Calculated properties

Calculations on Sr₂Pd₂Ga (Fdd2) with r2SCAN (remark: metallic, and in good metals electrons carry most of the heat) yield a B/G of 2.30, a longitudinal sound velocity of 3.71 km/s, a shear wave velocity of 1.94 km/s, an average sound speed v_avg of 2.17 km/s, a Θ_D of 224 K and a κ_L,min of 0.50 W/mK.
Calculations on SbBO₃ (P2₁/c) with r²SCAN+rVV10 shifted to the HSE06 gap yield a lowest photon energy with direct absorption coefficient α_dir ≥ 1 μm⁻¹ of 5.10 eV, a calculated absorption threshold measured from the band-gap energy of 0.75 eV, a lowest photon energy with direct absorption coefficient α_dir ≥ 10 μm⁻¹ of 5.44 eV, a linear absorption coefficient (direct transitions, 589 nm) of 0.00 per μm and an ideal solar cell efficiency η (thickness L = 0.5 μm, direct absorption) of 0.0 %.
With r²SCAN+rVV10, we obtain for CaEuPBr (R3m) a Ca 3d partial density of states at the Fermi level per eV per Ca atom of 0.010, a Eu 5d partial density of states at the Fermi level per eV per Eu atom of 0.012, a Eu 4f partial density of states at the Fermi level per eV per Eu atom of 0.76, a P 3p partial density of states at the Fermi level per eV per P atom of 0.013 and a Br 4p partial density of states at the Fermi level per eV per Br atom of 0.003.
Calculations on Mn₄Rh₈Ga₃Ge (R-3m) with r2SCAN yield a calculated VBM–CBM gap of 0.00 eV.
With r2SCAN, we obtain for Ti₅VC₄ (C2/m) an imaginary part of the interband dielectric function at 0.5 eV of 69, an imaginary part of the interband dielectric function at 0.75 eV of 49, an imaginary part of the interband dielectric function at 1 eV of 32, an imaginary part of the interband dielectric function at 1.25 eV of 24, an imaginary part of the interband dielectric function at 1.5 eV of 24 and an imaginary part of the interband dielectric function at 2 eV of 16.
With r2SCAN, we obtain for Eu₂(CO₃)₃ (C2) a m_e* at 18° from the ab-plane normal of 20 m_e and an effective mass m_n* for electrons 18° away from the a axis of 49 m_e.
Calculations on Pr₂(C₂O₄)₃·6H₂O (P2₁/c) with r²SCAN+rVV10 yield an atomic volume of 10.4 Å^3/atom. As measured, it has a volume of 10.83 Å³/atom (298 K, diffraction).
Calculations on Sc₂Pd₃Ge₂ (C2/m) with r2SCAN yield an abs. cross section per particle volume (small sphere in water, 400–700 nm) of 14 μm²/μm³ and an abs. cross section per particle volume (small sphere in water, 700–1350 nm) of 4.9 μm²/μm³.